Computed values

Q: What does r²SCAN give for fluorite-type LuH2 in #225?
A: The volume is 10.4 Å³ per atom.
Experimentally, LuH2 (Fm-3m) has a volume of 10.62 Å³/atom (diffraction).

Q: What does r²SCAN give for SmCuCd in P-62m?
A: The volume is 21.5 Å³ per atom.